{"formula": "NiPt2Co", "sg": "I-4m2, tetragonal", "xc": "GGA-PBEsol", "net magnetization [μB per atom]": 0.8}
{"formula": "β-HGaO2", "case": "+2% biaxial strain in the (001) plane", "xc": "r2SCAN meta-GGA", "elastic strain energy [meV/atom]": 6.282, "mean in-plane stress σ_∥ (positive = tensile) [GPa]": 6.098}
{"formula": "ScLuO3", "sg": "R-3c", "xc": "SevenNet-l3i5+D3(BJ) (machine-learned potential)", "elastic stiffness coefficient c44 [GPa]": 52.61}
{"formula": "Cd", "sg": "R-3m, rhombohedral", "observed": "Cd (P63/mmc): volume = 21.59 Å³/atom (diffraction)", "xc": "r2SCAN meta-GGA", "volume per atom [Å³ per atom]": 22}
{"formula": "TaZrSi4", "sg": "F222, orthorhombic", "case": "+2% uniaxial strain along [001]", "xc": "GGA-PBEsol", "lattice parameter a [angstrom]": 4.902, "cell parameter along the b axis [angstrom]": 8.406, "c [angstrom]": 8.946, "calculated density [g/cm³]": 6.929, "average distance from each atom to its closest neighbor [angstrom]": 2.621, "shortest bond length from Zr to its first coordination sphere [angstrom]": 2.668}
{"formula": "BiSbSeTe2", "sg": "R3m, rhombohedral", "xc": "GGA-PBE", "remark": "doubtful: the gap is so narrow that the bands may be crossed or inverted", "calculated energy band gap [eV]": 0.1}
{"formula": "ZnMg3O4", "sg": "C2/m, monoclinic", "xc": "GGA-PBEsol", "lattice parameter a [angstrom]": 9.904, "cell parameter along the b axis [angstrom]": 2.991, "c [angstrom]": 5.174, "calculated density [g/cm³]": 4.452, "average distance from each atom to its closest neighbor [angstrom]": 2.104, "β angle of the conventional unit cell [°]": 100.1}
{"formula": "CaHI", "case": "2D sheet, on the lattice of CaHBr", "xc": "GGA-PBEsol", "direction-averaged hole mass m_h (harmonic mean) [mₑ]": 0.478}
{"formula": "CuSbBr4", "case": "2D sheet", "xc": "PW91", "direction-averaged hole mass m_h (harmonic mean) [mₑ]": 1.008}
{"formula": "Sc3AlIn2N6", "sg": "P31m", "xc": "r2SCAN meta-GGA", "direction-averaged hole mass m_h (harmonic mean) [mₑ]": 1.480}
{"formula": "Cd2STe", "sg": "P3m1, trigonal", "case": "+0.5% uniaxial strain along [11-20]", "xc": "GGA-PBEsol", "lattice parameter a [angstrom]": 4.355, "c [angstrom]": 14.26, "calculated density [g/cm³]": 5.430, "average distance from each atom to its closest neighbor [angstrom]": 2.624, "shortest bond length from Cd to its first coordination sphere [angstrom]": 2.518, "longest Cd bond length in the first coordination shell [angstrom]": 2.825}
{"formula": "AlTa", "sg": "P-6m2, hexagonal", "xc": "AM05", "volume per atom [Å³ per atom]": 17}